Simulation summary

| formula | symmetry | case | method | remark | result | observed |
|---|---|---|---|---|---|---|
| fluorite-type SiO2 | Fm-3m | - | GGA-PBEsol | - | energy per atom referenced to the P43212 structure 1084 meV atom⁻¹ | - |
| Si5 Sn3 | P-43m | with the lattice vectors of Si₅Ge₃ | GFN1-xTB (tight binding) | - | minimum optical phonon frequency ω_min at the Γ point (imaginary modes negative) -79.40 cm-1 | - |
| Cr1 Ni1 P1 | Pnma | - | GGA-PBE | - | formation energy -0.52 eV/atom | - |
| As3 In4 P1 | R3m | external pressure of 4 GPa | GGA-PBEsol | - | volumetric strain -5.858 % | - |
| Te4 Ti1 Zr1 | - | two-dimensional (2D) nanosheet | GGA-PBEsol | - | unit-cell parameter a 3.753 angstrom; b 6.564 angstrom; average nearest-neighbor distance 2.783 angstrom; thickness excluding van der Waals radii 3.616 angstrom; d_min(Te–first shell) 2.766 angstrom; longest Te bond length in the first coordination shell 2.859 angstrom | - |
| L10 AgAu | P4/mmm | - | optB88-vdW | - | electronic density of states near the Fermi level (within about 0.2 eV) 0.295 states/eV per atom; mean Fermi velocity ⟨v_F⟩ 12.18 10⁵ m/s | - |
| In2SeS | - | sheet, +4% uniaxial strain in its plane, at right angles to a shortest lattice vector, other dimensions held | GGA-PBEsol | - | conduction band minimum below the vacuum level 4.66 eV | - |
| zincblende GaN | - | - | DFT-LDA | - | compression modulus 199 GPa | GaN (P63mc): bulk modulus = 200 GPa |
| rutile TiO2 | P42/mnm | -3% biaxial strain in the (110) plane | PET-MAD-S 1.6 (machine-learned potential) | - | energy relative to the unstrained structure 38.60 meV atom⁻¹; direction-averaged in-plane stress σ_ip (positive for tension) -21.40 GPa | - |
| Li2ZnSnH8 | P-1 | at 5 GPa | PBE0 | - | computed lowest direct band-gap energy E_dir 3.461 eV | - |
| SrCa3Si8 | C222 | -2.4% uniaxial strain along [010] | PBE+SOC | - | computed energy band gap 0.00 eV | - |
| calcite-type ScBO3 | R-3c | +2.4% biaxial strain in the (0001) plane | MACE-MPA-0 (machine-learned potential) | - | energy relative to the unstrained structure 12.68 meV atom⁻¹; direction-averaged in-plane stress σ_ip (positive for tension) 7.958 GPa | - |
| ZrSiC2 | R3m | - | MACE-MPA-0 (machine-learned potential) | - | formation energy 0.14 eV/atom | - |
| Al2 Cu1 | P4/mmm | - | r2SCAN+rVV10 | - | cell volume per atom 15.8 A^3/atom | Al2 Cu1 (I4/mcm): volume = 14.96 Å³/atom (diffraction) |
| HfPbO4 | P-4m2 | on the lattice of HfZrO4 | GW (G0W0@PBE) | - | computed lowest direct band-gap energy E_dir 1.365 eV | - |
| MgZnSe2 | P3m1 | +2.25% uniaxial strain along [11-20] | GGA-PBE | - | cell volume per atom 25.5 A^3/atom | - |
| O3 Ti2 | R-3m | external pressure of 3 GPa | B3PW91 | doubtful: the step to a band edge, which was taken from another method's bands, may not hold here | computed lowest direct band-gap energy E_dir 2.417 eV | - |
| Si4 Ta2 Ti1 Zr1 | Pmm2 | with the lattice vectors of ZrTiV₂Si₄ | GGA-PBE | - | electronic density of states near the Fermi level (within about 0.2 eV) 0.452 states/eV per atom | - |
| Bi2 O2 Te1 | I4/mmm | - | r²SCAN | - | formation energy -0.98 eV/atom | - |
| K3 Nb1 O8 | I-42m | - | GGA-PBEsol | - | effective mass of electrons 2.25 m_0 | - |
| α-MoTe₂ | - | +3.6% strain along [1-100], no Poisson relaxation | HSE06@PBE | - | computed lowest direct band-gap energy E_dir 1.289 eV | MoTe2 (P63/mmc): smallest direct gap = 1.06 eV (roughly, as the A exciton's energy, at an unstated temperature, by spectroscopic ellipsometry, on exfoliated multilayer flakes) |
| Hf1 Si2 Ta1 | P4/mmm | - | DFT-LDA | - | C13 41.38 GPa; C33 388.8 GPa; C44 28.49 GPa; Hill-averaged Poisson ratio 0.321; v_L (polycrystal) 4.880 km/s; isotropic aggregate V_S 2.506 km/s | - |
| Mo1 Pt1 Si1 | F-43m | - | r²SCAN | - | electronic density of states near the Fermi level (within about 0.2 eV) 1.253 states/eV per atom; mean Fermi velocity ⟨v_F⟩ 2.407 10⁵ m/s | - |
| ThCu2Pb2 | P4/nmm | - | r²SCAN | - | cell volume per atom 22.2 A^3/atom | - |